Computed values

Q: What does AM05 give for PbCd2SSe2 (P-3m1)?
A: The volume is 23.5 Å³/atom.

Task: estimate the SevenNet-0 (machine-learned potential) result for Na2 Nb1 O6 Ta1 (R-3).
Answer: volume 12.3 Å³/atom

Task: estimate the DFT-r2SCAN result for alpha-magnesium bismuthide.
Answer: volume 27.8 Å³/atom

Task: estimate the PET-OMAD-S (machine-learned potential) result for Ta2 Ti3 (P3m1).
Answer: volume 17.3 Å³/atom

Task: estimate the SevenNet-l3i5 (machine-learned potential) result for PdAu (R-3m) (+2.25% biaxial strain in the (0001) plane).
Answer: volume 17.2 Å³/atom

Q: What does MACE-MPA-0 (machine-learned potential) give for La2VMnS6 (Fm-3m) (remark: not the ground state)?
A: The volume is 20.8 Å³/atom.

Q: What does vdW-DF2 give for Mo1 O6 W1 (Amm2)?
A: The volume is 15.0 Å³/atom.

Measurements on LaMg (Pm-3m) find a volume of 31.29 Å³/atom (diffraction).
Task: estimate the DFT (LDA) result for B2 LaMg (Pm-3m).
Answer: volume 28.7 Å³/atom

When unstrained Cu1 Zn1 (Pm-3m) is measured, the volume is 12.77 Å³/atom (diffraction).
Q: What does DFT-PBEsol give for Cu1 Zn1 (R-3m) (+0.75% (0001) biaxial strain)?
A: The volume is 12.5 Å³/atom.

Task: estimate the PET-MAD-S 1.6 (machine-learned potential) result for Al6 Ni3 Pt1 Rh2 (Pmm2) (+3% (100) biaxial strain).
Answer: volume 13.2 Å³/atom

When ZrCl4 (P2/c) is measured, the volume is 27.82 Å³/atom (diffraction).
Q: What does PET-MAD-S 1.6+D3(BJ) (machine-learned potential) give for zirconium tetrachloride (ZrCl4) (P2/c)?
A: The volume is 27.4 Å³/atom.

Task: estimate the SevenNet-l3i5 (machine-learned potential) result for Mg5STe4 (R3m).
Answer: volume 32.0 Å³/atom

Task: estimate the PET-OMAD-S (machine-learned potential) result for Ga1 La1 Se3 (Imma).
Answer: volume 24.8 Å³/atom

Task: estimate the PBE+rVV10L result for Mo1 S1 Te1 (R3m).
Answer: volume 21.4 Å³/atom

Q: What does PET-MAD-S 1.6 (machine-learned potential) give for AgInSn (Cm) (+1% biaxial strain in the (010) plane) (remark: doubtful)?
A: The volume is 23.0 Å³/atom.

Task: estimate the DFT-PBEsol result for Ru1 S3 Sr1 (Imma).
Answer: volume 19.7 Å³/atom

Q: What does DFT-PBE give for AuAlAsI (R3m) (+0.8% biaxial strain in the (0001) plane)?
A: The volume is 28.7 Å³/atom.

Task: estimate the DFT-PBE result for titanium orthosilicate (TiSiO4) (P2) (+3.6% (001) biaxial strain).
Answer: volume 17.4 Å³/atom

Task: estimate the SevenNet-l3i5 (machine-learned potential) result for HgZnSe2 (P3m1) (+2% uniaxial strain along [0001]).
Answer: volume 27.4 Å³/atom

Q: What does PET-OMat-S (machine-learned potential) give for As1 P1 Ru1 (Pmn21)?
A: The volume is 15.9 Å³/atom.

Task: estimate the SevenNet-0 (machine-learned potential) result for Mg1 S4 Zn3 (Pm-3m).
Answer: volume 17.0 Å³/atom

Task: estimate the DFT-PBEsol result for Cd1 Se2 Zn1 (P3m1).
Answer: volume 25.2 Å³/atom

As measured, Ni (Fm-3m) has a volume of 10.94 Å³/atom (293 K, diffraction).
Q: What does SCAN give for hcp nickel?
A: The volume is 10.4 Å³/atom.

Q: What does PET-MAD-S 1.6 (machine-learned potential) give for Cl5 K1 Sn2 (I4/mcm)?
A: The volume is 28.1 Å³/atom.